| compound | space group | functional | bulk modulus [GPa] | experiment |
|---|---|---|---|---|
| Be3Fe | Pm-3m | r2SCAN meta-GGA | 154 | - |
| TiFeO3F | Pc | r2SCAN+U | 178 | - |
| TiMnGeO6 | Pmn21 | r2SCAN+U | 242 | - |
| Sn7Ni7Ta6 | R3 | r2SCAN meta-GGA | 151 | - |
| CoFe3Hf2 | R-3m | r2SCAN meta-GGA | 162 | - |
| MoWB | P4/mbm | r2SCAN meta-GGA | 324 | - |
| Cr2SbO6 | P42/mnm | r2SCAN+U | 232 | - |
| MnIrB | Pmc21 | r2SCAN meta-GGA | 226 | - |
| rock-salt NbN | - | r2SCAN meta-GGA | 326 | bulk modulus = 292 GPa (single crystal, from measured single-crystal elastic constants) |
| ThAl2YO5N | Pmc21 | r2SCAN meta-GGA | 209 | - |
| lacunar spinel V4GaS8 | F-43m | r2SCAN meta-GGA | 81 | bulk modulus = 116.3 GPa (single crystal, 295 K, single-crystal synchrotron X-ray diffraction in a diamond anvil cell) |
| Gd4KH3Br8 | P-6m2 | r2SCAN meta-GGA | 17 | - |
| Fe8V4Tb | I4/mmm | r2SCAN meta-GGA | 134 | - |
| AgLi2Na2Cl5 | Immm | r2SCAN meta-GGA | 34 | - |
| PbGaHf6 | Fm-3m | r2SCAN meta-GGA | 113 | - |
| TaRu | P2/m | r2SCAN meta-GGA | 266 | - |
| Ca2K2NClF2 | R-3m | r2SCAN meta-GGA | 49 | - |
| Li4Mn2C3O15 | R3c | r2SCAN+U | 72 | - |
| IrSr2O3 | Immm | r2SCAN meta-GGA | 121 | - |
| eta-carbide Cr3Nb3C | - | r2SCAN meta-GGA | 250 | - |
| MgB12H9 | P-3m1 | r2SCAN meta-GGA | 41 | - |
| Ru2CrTa | Fm-3m | r2SCAN meta-GGA | 244 | - |
| BiSnCdSr2Na | P3m1 | r2SCAN+rVV10 | 34 | - |
| Co2As2O7 | P-31m | r2SCAN+U | 111 | - |
| MoFe2O6 | R3m | r2SCAN meta-GGA | 97 | - |
| RhCoAs | Pnma | GGA-PBEsol | 196 | - |
| Mo5O14Cl2 | Cm | r2SCAN+rVV10 | 39 | - |
| V2Ti4Al2Sr7As2O17 | I4/mmm | r2SCAN meta-GGA | 139 | - |
| Mn2Ba2OSe2F2 | I4/mmm | r2SCAN meta-GGA | 65 | - |
| orthorhombic SnZnN2 | Pna21 | r2SCAN+rVV10 | 155 | - |
| Na4Ir3O8 | P4132 | r2SCAN meta-GGA | 83 | - |
| YCo2Cu3 | Cmmm | GGA-PBEsol | 145 | - |